DFT results

compound  symmetry  case  functional  remark  result  experiment
AlGaInP3  Imm2, no. 44  -  PBEsol  -  electron effective mass 0.12 electron masses  -
CuAu-ordered GaSb0.5As0.5  -  neutral Ga-on-Sb antisite, cell size N_atoms = 32  PBE  -  mean outward shift of the defect site's first shell of neighbours -0.143 Å; largest shift of a host atom 0.171 Å  -
GaAlN2  P3m1  neutral Al-on-Ga antisite (site 1 of 2), 32-atom cell, from the pure elements  LDA  doubtful: it includes the strain energy of another functional's geometry  formation energy -1.8 eV  -
GaIn3Te2Se2  P3m1, no. 156  substitutional I impurity at the Te site (next to 3 Ga), 1 in every 8 substituted  PBE+D3  -  calculated gap between filled and empty levels 0.000 eV  -
Li5AgCl6  P-3m1  Se substituting for Cl (site 2 of 3), 1 in 24  PBEsol  -  net spin moment of the cell 0.994 μB; largest spin moment on one atom 0.415 μB  -
gallium(II) telluride  R3m, no. 160  ultrathin sheet, 4 ML  PBE+D3(BJ)  -  cleavage energy 0.3 J/m²  -
KNaPdH4  I-4m2  -  PET-MAD-S 1.6 (machine-learned potential)  -  transverse speed of sound in a polycrystal 1.928 km/s; elastic Debye temperature 253.3 K  -
Ge2SiN4  Pm, no. 6  substitutional O impurity at the N site (site 2 of 8), x_O = 6.25%  LDA  -  calculated widest gap near the Fermi level 2.299 eV; calculated gap between filled and empty levels 0.000 eV  -
AlInCTe  R3m, no. 160  (11-20) facet, 7.2 Å thick film  PBEsol  -  surface energy 0.4 J/m²  -
A15 IrTi3  Pm-3n, no. 223  substitutional Pt impurity at the Ir site, 1 in every 8 substituted  PBEsol  doubtful: it includes the strain energy of another functional's geometry  substitution energy -0.4 eV  -
ordered Ta0.5Nb0.5C  P-6m2, no. 187  substitutional Ti impurity at the Nb site, 1 in every 8 substituted  PET-OMat-S (machine-learned potential)  -  substitution energy -0.8 eV  -
ordered AlAs0.75P0.25  P-43m, no. 215  -  LDA  -  volume 22 Å³ per atom  -
CdMgSSe  P3m1, no. 156  (11-20) facet, 8.3 Å thick film  revPBE  -  electron affinity 3.7 eV  -
NaCl-type tin antimonide  -  neutral Sb-on-Sn antisite, cell size N_atoms = 32  r2SCAN  -  mean outward shift of the defect site's first shell of neighbours 0.005 Å; largest shift of a host atom 0.005 Å  -
GeSb2S4  R3m  neutral S vacancy (site 4 of 4), 28-atom cell, from the pure elements  r2SCAN+rVV10  doubtful: it includes the strain energy of another functional's geometry  formation energy 1.6 eV  -
ordered NiGe0.5Si0.5  P21/m, no. 11  (010) facet, 3.4 Å thick film  PBE  doubtful  density of states within about 0.2 eV of the Fermi level 0.318 states/eV per atom  -
AgW2  Fmmm, no. 69  (010) facet, 6.6 Å thick film  PBE  -  mean distance to the nearest neighbour 2.676 Å; distance between the film's outermost nuclei 4.765 Å; shortest distance between two atoms 2.538 Å  -
spinel magnesium orthosilicate  -  neutral vacant Mg site, cell size N_atoms = 28  r2SCAN  -  mean outward shift of the defect site's first shell of neighbours 0.094 Å; largest shift of a host atom 0.124 Å  -
chalcopyrite AgGaSe2  I-42d  -  PW91  -  calculated smallest direct gap 0.179 eV  band gap 1.83 eV (direct)
Al2Ga2Se5S  Cm, no. 8  -  PET-OMAD-S (machine-learned potential)  -  transverse speed of sound in a polycrystal 2.220 km/s; elastic Debye temperature 265.5 K  -
body-centered tetragonal indium  -  (001) facet, 6.9 Å thick film  PBE  -  work function 4.1 eV  In (I4/mmm): work function 4.09 eV (polycrystal, photoelectric effect)
Hf2TiC3  P-3m1  (10-10) surface, 8.3 Å film  PBEsol  -  surface energy 4.2 J/m²  -
MgO  Fm-3m  -  r2SCAN  -  shear modulus (Hill average) 135.1 GPa; Young's modulus (Hill average) 319.1 GPa; elastic constant C11 310.7 GPa; elastic constant C12 94.66 GPa; elastic constant C44 157.0 GPa; Poisson's ratio (Hill average) 0.181  shear modulus 131 GPa, Young's modulus 332 GPa (298 K, Irtran 5), C11 286 GPa (single crystal, 298 K, adiabatic), C12 95.4 GPa (rocksalt, single crystal, Brillouin scattering), C44 155 GPa (rocksalt (cubic periclase), single crystal, 300 K, Brillouin light scattering), Poisson's ratio 0.18 (298 K)
NaLi3Cl4  Pm-3m  -  PBEsol  -  shear modulus (Hill average) 20.48 GPa; Young's modulus (Hill average) 51.02 GPa; highest zone-centre vibration of the computed cell 283.6 cm⁻¹; energy of mixing from LiCl and NaCl in the Fm-3m structure 34.30 meV/atom; Poisson's ratio (Hill average) 0.245; longitudinal speed of sound in a polycrystal 5.319 km/s  -
tetragonal bismuth oxide iodide  -  ultrathin sheet, 3 ML  r2SCAN+D3(BJ)  -  electron affinity 4.7 eV  -
TlLi3Se3  Pm-3m, no. 221  -  revPBE  -  formation energy -0.7 eV per atom  -
InGaO3  R32  -  PBEsol+D3(BJ)  -  calculated band gap 1.6 eV  InGaO3 (β-Ga2O3 type, C2/m): band gap 3.3 eV (approximate)
ordered Hg0.5Zn0.5O  Cmmm, no. 65  (110) facet, 12.2 Å thick film  SevenNet-l3i5 (machine-learned potential)  -  surface energy 0.2 J/m²  -
HfTiO4  P21/m  (010) surface, 5.5 Å film  SCAN  doubtful: the cell's symmetry or starting geometry may have kept it from a lower structure  electron affinity 3.7 eV  -
bismuth selenoiodide  Pnma, no. 62  -  AM05  doubtful: it relaxed to a cell whose proportions differ from the given one's by over 8%  calculated band gap 1.6 eV  band gap 1.3 eV (experimental value quoted from Springer Materials)
ordered Ga0.5Al0.5P  -  (11-20) slab, ~8 Å thick ({110} of the parent cubic lattice), outermost P replaced by Sb  PBEsol  doubtful: the gap is so narrow that the bands may be crossed or inverted  calculated smallest direct gap 0.386 eV  -
SnGe3Si2N8  Pm  Bi substituting for Ge (site 1 of 3), 1 in 6  r2SCAN  doubtful  net spin moment of the cell 0.334 μB; largest spin moment on one atom 0.069 μB  -